{"compound": "α-quartz SiO2", "space_group": "P3221", "system": "Pt on Si's site, in its lowest form at each charge", "method": "r2SCAN", "remark": "the spin is unsure; the supercell may bias an open shell's anisotropy; not checked against measurements", "strain derivative of the defect formation energy, dE_f/dε, for biaxial tension in the (001) plane, q = +1, E_F at the VBM [meV/%]": 66, "dE_f/dε for uniaxial stress ∥ [100] (ε > 0 in tension, q = +1, E_F = E_VBM, min. over orientations) [meV/%]": -8, "strain coefficient of the formation energy (tension positive) for uniaxial loading along [100] with free lateral relaxation, most positive over orientations, charge +1, Fermi level at E_V [meV/%]": 47}
{"compound": "clean monoclinic HfO₂(-111) surface", "system": "F atom (bonded to C; one of 5 alike) of intact adsorbed hexafluoroacetylacetone (enol), 0.76 nm⁻² coverage", "method": "PBEsol ΔSCF on r²SCAN+rVV10 geometries", "remark": "not checked against measurements; at best metastable, as a reacted form is lower", "F 1s CLS w.r.t. the C-bound F site of gas-phase H(hfac) (heavy-neighbour distance 1.35 Å) [eV]": -1.02}
{"compound": "2H-WSe₂", "system": "Ti_W center", "method": "r²SCAN+rVV10", "remark": "this charge state isn't settled", "Bader charge of the Ti atom in charge state 0 [e]": 1.56}
{"compound": "wurtzite AlN with 25% Mg and 12.5% Ta on the cation sublattice", "system": "(0001) film, 0% epitaxial strain, one Al₃₀Mg₁₂Ta₆N₄₈ SQS supercell, single-domain state", "method": "r2SCAN", "remark": "not checked against measurements", "elastic stiffness constant C11 [GPa]": 307, "elastic stiffness constant C12 [GPa]": 127, "elastic stiffness constant C13 [GPa]": 109, "elastic stiffness constant C33 [GPa]": 234, "elastic stiffness constant C44 [GPa]": 95}
{"compound": "Al₂SiO₅ (amorphous)", "system": "one Ar atom, at the bottleneck of one simulation cell, within a ring of 4 Al, 2 Si and 6 O, centered 1.58 Å from the nearest atom of the unperturbed glass, shortest contact Ar···O 2.51 Å", "method": "r²SCAN+rVV10", "remark": "a learned potential made the glass; bonds of the glass change", "hop length d over the migration barrier [angstrom]": 4.7, "maximum displacement of any glass atom between the initial and final states of the hop [angstrom]": 0.4, "E_TS − E(shallower site) for that single hop at coarser settings [eV]": 1.79, "single-hop migration barrier from the deeper site (coarser settings) [eV]": 3.12}
{"compound": "H-transfer step from adsorbed MoHO₂F to the Mo(110) surface, MoHO₂F* → MoO₂F* + H*", "method": "RPBE//rev-vdW-DF2", "remark": "this method puts whole depositions too far uphill", "ΔE_rxn (species adsorbed separately) [eV]": -0.21}
{"compound": "ordered Hf₀.₅Zr₀.₅O₂", "space_group": "Pc, No. 7", "system": "(Hᵢ + Oᵢ) complex, +1 charge state, polar o-phase, Hf and Zr ordered on alternate (001) planes, O site with O–Zr = 2.04–2.16 Å (×2) and O–Hf = 2.13 Å (×1)", "method": "r2SCAN", "remark": "such values missed their lab check", "O 1s binding energy shift relative to defect-free bulk in the initial-state approximation (single atom 0.9 Å from the defect centre) [eV]": 1.83, "O 1s binding energy shift relative to defect-free bulk in the initial-state approximation (single atom 1.6 Å from the defect centre) [eV]": 2.38, "O 1s binding energy shift relative to defect-free bulk in the initial-state approximation (single atom 2.1 Å from the defect centre) [eV]": 0.16, "O 1s binding energy shift relative to defect-free bulk in the initial-state approximation (single atom 2.7 Å from the defect centre) [eV]": 0.42, "O 1s binding energy shift relative to defect-free bulk in the initial-state approximation (single atom 2.8 Å from the defect centre) [eV]": 0.15, "O 1s binding energy shift relative to defect-free bulk in the initial-state approximation (single atom 2.9 Å from the defect centre) [eV]": 2.43}
{"compound": "interstitial O in amorphous Ga-Zn oxide (Ga:Zn = 1:1)", "system": "at a site where it rests at charge 0 as a peroxide ion, with O bonded to Ga at 1.98 Å, Zn at 2.15 Å, and O bonded to Ga at 1.92 Å, Zn at 1.98 Å, Zn at 2.15 Å", "method": "HSE06 (relaxed in HSE06)", "remark": "a learned potential made the glass; not checked against measurements, and a related check on crystals missed; the RPA puts such levels lower in energy; one site in one model", "(0/-2) CTL below the CBM [eV]": 1.33}
{"compound": "ZrAl", "space_group": "Cmcm, No. 63", "system": "Clᵢ center", "method": "RPBE", "remark": "not checked against measurements", "defect formation energy relative to the lowest-energy Cl site at the Zr-rich limit where a native defect becomes spontaneous [eV]": 1.31, "defect formation energy relative to the lowest-energy Cl site at the Al-rich limit where a native defect becomes spontaneous [eV]": 0.13, "E_f − E_f,min for Cl sites at mid-range chemical potentials [eV]": 0.72}
{"compound": "a-InGaZnO₄", "system": "O atom (bonded to 1 Ga and 3 Zn; 3.18 Å from the defect) at interstitial H (charge +1; as a hydroxyl; nearest metals Ga at 2.3 Å, Zn at 2.6 Å, In at 2.8 Å, In at 2.9 Å and In at 3.0 Å)", "method": "r2SCAN", "remark": "not checked against measurements; a learned potential made the glass; includes a lasting rearrangement of the glass; without the cell's charged background, about 0.2 eV higher per unit of positive charge; with the core hole its sign may differ", "O 1s BE shift (initial state only) vs. mean O BE of the defect-free film [eV]": 0.23, "initial-state O 1s core-level binding energy shift relative to the same atom in the defect-free structure [eV]": -0.55}
{"compound": "isolated surface vacancy on fcc-Al(210)", "system": "extended 180-site supercell, bulk-truncated surface", "method": "r2SCAN", "remark": "not checked against measurements; this ideal face wouldn't be stable in equilibrium", "formation energy with respect to the bulk [eV]": -0.03}
{"compound": "ZrO₂ on Si(001) with an interfacial SiO₂ layer", "system": "O atom (bonded to 1 Si at 1.61 Å and 2 Zr at 2.11 to 2.27 Å; 0.4 Å into the amorphous SiO2 from the SiO2/ZrO2 interface nearest the channel's lower face) in a stack", "method": "HSE06 ΔSCF", "remark": "atoms' shifts narrowly missed their lab check; one small model of the interface", "O 1s BE shift (vs. mean line inside the a-SiO₂ on top of the channel) [eV]": -0.49}
{"compound": "Ga-Zn-O in the amorphous phase (Ga:Zn at. ratio 1:5)", "system": "O vacancy holding one H (charge 0; as H on metal; the missing O was bonded to 1 Ga and 3 Zn; nearest metals Ga at 1.6 Å, Zn at 2.0 Å, Zn at 2.1 Å, Zn at 2.8 Å and Ga at 3.2 Å)", "method": "HSE06", "remark": "not checked against measurements; a learned potential made the glass", "energy with respect to the mean of the two adjacent charge states (positive means this state is never stable) [eV]": 0.84}
{"compound": "Ta₂Si", "space_group": "I4/mcm, No. 140", "system": "Siᵢ center", "method": "RPBE + transition-state theory with r²SCAN vibrations", "remark": "the same calculation in r2SCAN missed its lab check on diffusion in compounds; a lower path may exist", "base-10 logarithm of the point-defect diffusivity (cm²/s) at 300 °C for migration within the basal plane": -18.3}
{"compound": "adlayer of RuCp on Ru(10-15)", "system": "lateral cell area: 1.35 nm²", "method": "optB88-vdW//rev-vdW-DF2", "remark": "not checked against measurements", "ΔE_f per adsorbate at 0.7 nm^-2 vs. Ru(s), CH₄(g), H₂(g), mean [eV]": 3.85, "ΔE_f per adsorbate at 1.5 nm^-2 vs. Ru(s), CH₄(g), H₂(g), mean [eV]": 3.98, "ΔE_f per adsorbate at 2.2 nm^-2 vs. Ru(s), CH₄(g), H₂(g), mean [eV]": 4.03, "ΔE_f per adsorbate at 3.0 nm^-2 vs. Ru(s), CH₄(g), H₂(g), mean [eV]": 4.10, "ΔE_f per adsorbate at 4.4 nm^-2 vs. Ru(s), CH₄(g), H₂(g), mean [eV]": 5.10}
{"compound": "HCl-covered hydroxylated α-Al₂O₃(0001) (bridging OH 15.3 nm⁻², HCl 0.7 nm⁻²)", "system": "reaction HCl(g) → HCl(surface, split or whole), A = 1.37 nm² per surface cell", "method": "RPA@PBEsol//r²SCAN+rVV10", "remark": "not checked against measurements", "ΔE_r averaged over coverage from 0 to this value [eV]": -0.74}
{"compound": "SiO₂/4H-SiC (polar faces, model 4)", "system": "C dangling bond (backed by three C, a C on a Si site of the top layer) with added OH (charge 0; 0.2 Å into the amorphous SiO2 from the interface at the Si face (0001) of 4H-SiC; nearest its centre are O at 0.5 Å, H at 0.9 Å and C at 1.1 Å) in a stack", "method": "PBEsol on HSE06 geometries", "remark": "atoms' shifts narrowly missed their lab check; one small model of the interface", "initial-state shift in the 1s binding energy of one carbon atom caused by the defect centered 1.1 Å away [eV]": 1.49, "initial-state shift in the 1s binding energy of one carbon atom caused by the defect centered 2.1 Å away [eV]": -0.05, "initial-state shift in the 1s binding energy of one carbon atom caused by the defect centered 2.2 Å away [eV]": -0.05, "initial-state shift in the 1s binding energy of one carbon atom caused by the defect centered 2.3 Å away [eV]": -0.07, "initial-state shift in the 1s binding energy of one oxygen atom caused by the defect centered 2.8 Å away [eV]": 0.20, "initial-state shift in the 2p binding energy of one silicon atom caused by the defect centered 2.9 Å away [eV]": 0.09}
{"compound": "initially unpassivated platinum (111) surface with bromine adsorbed to an areal density of 1.2 atoms/nm²", "system": "A = 0.80 nm² per surface cell", "method": "r²SCAN+rVV10", "remark": "r2SCAN+rVV10's magnetism here may be an artefact", "N_broken (back bonds, per cell)": 0.0}
{"compound": "C54 TiSi2", "space_group": "Fddd", "measured": "formation enthalpy = -170 kJ/mol (give or take 0.029, by high-temperature calorimetry)", "method": "rev-vdW-DF2 in VASP", "ΔE_f [eV/atom]": -0.55}
{"compound": "amorphous MoO₃ slab with a surface OH density of 4.1 per nm², modeling the native oxide on molybdenum", "system": "inhibitor layer of pyridine (bound by pyridine → C5H4N* + H*), in-plane cell area 1.46 nm², areal density of 0.7 molecules/nm²", "method": "r²SCAN+rVV10", "remark": "its electronic state is in doubt; one patch of a glass that a learned potential made; sensitive to the site; some protons have moved; this layer may not form", "highest occupied level of the slab relative to vacuum [eV]": -5.42, "lowest unoccupied eigenvalue of the slab, aligned to the vacuum level [eV]": -4.85}
{"compound": "Ti substituting for Zr in free-standing monolayer 1T-ZrSe₂", "method": "r²SCAN+rVV10", "remark": "such values missed their lab check", "(+2/0) CTL above the VBM [eV]": -0.58, "(+2/0) CTL below the CBM [eV]": 1.42, "ε(+2/0) vs. vacuum [eV]": -6.57, "(0/-1) CTL above the VBM [eV]": 0.87, "(0/-1) CTL below the CBM [eV]": -0.03, "ε(0/-1) vs. vacuum [eV]": -5.12}
{"compound": "slab model of the orthorhombic Pca21 ZrO₂ (111) surface (free-standing, 5 cation layers)", "system": "polar c axis, OH⁻ groups added to the positive face and H⁺ ions to the negative face, 2 of each per 46 Å² surface cell", "method": "r²SCAN+rVV10", "remark": "not checked against measurements", "interlayer spacing between cation layers 1 and 2 (numbered from the positively polarized surface) [angstrom]": 2.943, "interlayer spacing between cation layers 2 and 3 (numbered from the positively polarized surface) [angstrom]": 2.893, "interlayer spacing between cation layers 3 and 4 (numbered from the positively polarized surface) [angstrom]": 2.893, "interlayer spacing between cation layers 4 and 5 (numbered from the positively polarized surface) [angstrom]": 2.944}
{"compound": "rock salt LaTe", "system": "cell and coordinates from the r²SCAN meta-GGA", "method": "PBEsol", "remark": "without dispersion, so weakly bound layers or chains may lie too far apart", "ballistic conductance per unit area across the (001) plane [×10¹⁵ S/m²]": 0.495, "ballistic conductance per unit area across the (110) plane [×10¹⁵ S/m²]": 0.539, "ballistic conductance per unit area across the (111) plane [×10¹⁵ S/m²]": 0.554}
{"compound": "gaseous NiI", "system": "name: nickel monoiodide", "method": "ωB97X-D3(BJ)", "Hirshfeld charge on Ni [e]": 0.27, "Hirshfeld charge on I [e]": -0.27, "Ni Hirshfeld spin population": 1.01, "I Hirshfeld spin population": -0.01}